DFT results

* AlNb₂ZrC₂ (P6₃/mmc, no. 194): PET-OMAD-S (machine-learned potential) shear modulus (Hill average) 113.2 GPa, Young's modulus (Hill average) 278.0 GPa, elastic constant C11 305.5 GPa, elastic constant C12 90.01 GPa, elastic constant C13 112.3 GPa, elastic constant C33 289.9 GPa
* ordered Ti₃Al₀.₅Ga₀.₅C (Fm3̄m, no. 225): BEEF-vdW volume 14.5 Å³/atom
* ZnAuHfMg (F4̄3m, no. 216): r2SCAN calculated band gap 0.00 eV
* Mg₄O₃S (I4̄2m, no. 121), P = 12 GPa: r2SCAN density 3.152 g/cm³, mean distance to the nearest neighbour 1.998 Å, mean distance from the Mg site to its 3 nearest neighbours 1.955 Å
* Cu₄TaMg (F4̄3m, no. 216): HSE06 density of states within about 0.2 eV of the Fermi level 0.477 states/eV per atom
* D019 SnFe₃, uniaxially strained by +1% along [11̄00], zero transverse strain: r2SCAN (remark: without LO-TO splitting) top optical phonon 264 cm-1
* C54 TiGe2 (Fddd): LDA volume 15.3 Å³/atom; vs lab value: volume = 15.97 Å³/atom (diffraction)
* Bi₃AuO₆ (P2/m, no. 10): HSE06 mean distance from the Au site to its 4 nearest neighbours 1.988 Å
* KRb3Cl4F4 (Amm2): SevenNet-l3i5 (machine-learned potential) volume 25.6 Å³/atom
* HfSeTe (P3m1), at 6 GPa: HSE06+D3(BJ) volume 23.1 Å³/atom
* ZnAgAu₂ (R3̄m, no. 166): BEEF-vdW volume 17.9 Å³/atom
* AgAuHgSiSeTe3 (P1): HSE06 energy of formation -0.19 eV/atom
* AgLi₃Sr₄As₄ (Imm2, no. 44): PET-MAD-S 1.6 (machine-learned potential) shear modulus (Hill average) 35.42 GPa, Young's modulus (Hill average) 84.32 GPa, highest zone-centre vibration of the computed cell 416.5 cm⁻¹, Poisson's ratio (Hill average) 0.190, longitudinal speed of sound in a polycrystal 4.546 km/s, transverse speed of sound in a polycrystal 2.812 km/s
* ordered Mg₀.₅Cd₀.₂₅Zn₀.₂₅Se (Amm2, no. 38): r2SCAN+D4 static permittivity 8.1
* VHfCSi (Pmn2₁, no. 31): HSE06 density of states within about 0.2 eV of the Fermi level 0.446 states/eV per atom
* Sn₃TiS₆Se₂ (C2/m, no. 12), cell parameters taken from HfSn₃S₆Se₂: HSE06 calculated band gap 1.02 eV
* AlPt₂Mo (P4/mmm, no. 123): HSE06 density of states within about 0.2 eV of the Fermi level 0.573 states/eV per atom, mean Fermi velocity 5.080 10⁵ m/s, shear modulus (Hill average) 103.4 GPa, Young's modulus (Hill average) 273.4 GPa, elastic constant C11 491.2 GPa, elastic constant C12 59.66 GPa
* BeCd5Se2Te4 (P3m1): r2SCAN (remark: without LO-TO splitting) top optical phonon 451 cm-1
* ordered AlP₀.₄As₀.₄Sb₀.₂ (Imm2, no. 44): HSE06 calculated smallest direct gap 1.726 eV
* AlTa₈ (I4/mmm, no. 139), +1% biaxial strain parallel to (001): r2SCAN volume 18.0 Å³/atom
* Ti5Ir3 (P4/mmm): r2SCAN lattice constant a 3.066 Å, lattice constant c 12.89 Å, density 11.18 g/cm³, mean distance to the nearest neighbour 2.684 Å
* orthorhombic palladium monosilicide, -3% equibiaxial strain in (001), other strain components zero: PET-OMAD-S (machine-learned potential) lowest optical phonon at the zone centre (negative if imaginary) 109.8 cm⁻¹
* gallium oxychloride (GaOCl) (P2₁/m, no. 11): rVV10 volume 18.6 Å³/atom
* ordered Hf₀.₅Zr₀.₅Au (P4mm, no. 99): MACE-MPA-0 (machine-learned potential) (remark: without LO-TO splitting) top optical phonon 192 cm-1